Computed values

| formula | symmetry | system | method | remark | result | measured |
|---|---|---|---|---|---|---|
| GeSn2 | I-4m2 | - | DFT-LDA | without LO-TO splitting | highest-frequency Γ mode without LO–TO splitting 226 cm⁻¹ | - |
| ordered Cd0.25Zn0.75O | I-42m | - | MACE-MPA-0 (machine-learned potential) | - | stiffness matrix element C44 52.91 GPa; VRH Poisson's ratio 0.370; isotropic aggregate V_P 5.289 km s⁻¹; S-wave velocity of the polycrystalline material 2.403 km s⁻¹; θ_D from elastic constants 339.4 K | - |
| ordered Si0.5Ge0.25Sn0.25 | P3m1 | +2% isotropic strain within the (0001) plane | r2SCAN meta-GGA | without LO-TO splitting | highest-frequency Γ mode without LO–TO splitting 378 cm⁻¹ | - |
| ordered GaSb0.5As1.5 | Imm2 | - | DFT (PBE) | - | atomic volume 26 Å^3/atom | - |
| δ-gallium selenide | - | - | RPBE+D3 | - | ΔE_f -0.6 eV per atom | GaSe (phase not stated): formation enthalpy -35 kcal/mol (298 K, combustion calorimetry) |
| rock salt titanium carbide | Fm-3m | - | GFN1-xTB (tight binding) | - | atomic volume 10 Å^3/atom | volume 10.13 Å³/atom (diffraction) |
| Bi4O3S3 | C2 | - | r²SCAN+D3(BJ)-ATM | - | ΔE_f -0.8 eV per atom | - |
| hcp iridium | - | -3% isotropic strain within the (11-20) plane | GFN1-xTB (tight binding) | - | E(ε) − E(0) 34.24 meV atom⁻¹; mean in-plane stress (negative in compression) -12.09 GPa | - |
| gold zinc hydride AuZnH2 | P4/mmm | - | DFT (PBEsol) | - | ΔE_f 0.5 eV per atom | - |
| Re2SSe3 | P3m1 | - | rev-vdW-DF2 | - | ΔE_f -0.2 eV per atom | - |
| PbGe9 | Imm2 | - | DFT (PBE) | - | ΔE_f 0.1 eV per atom | - |
| Al3N2P | Amm2 | - | r²SCAN+rVV10 | doubtful | hole conductivity effective mass (directional harmonic mean) 0.483 m0 | - |
| Ag2S (silver sulfide) | Cmcm | -1.2% isotropic strain within the (100) plane | MACE-MPA-0 (machine-learned potential) | doubtful: it relaxed to a cell whose proportions differ from the given one's by over 8% | E(ε) − E(0) 0.368 meV atom⁻¹; mean in-plane stress (negative in compression) -0.188 GPa | - |
| Ta2O5 (tantalum pentoxide) | Pmm2 | +3.6% isotropic strain within the (001) plane | DFT (PBEsol) | - | hole conductivity effective mass (directional harmonic mean) 1.947 m0; E(ε) − E(0) 38.06 meV atom⁻¹; mean in-plane stress (negative in compression) 13.87 GPa | - |
| zinc scandium gallium oxide ZnScGaO4 | R3m | - | BLYP | doubtful | hole conductivity effective mass (directional harmonic mean) 1.325 m0 | - |
| Hg3SSeTe | P3m1 | -0.8% isotropic strain within the (0001) plane | revPBE | - | E(ε) − E(0) 0.924 meV atom⁻¹; mean in-plane stress (negative in compression) -0.606 GPa | - |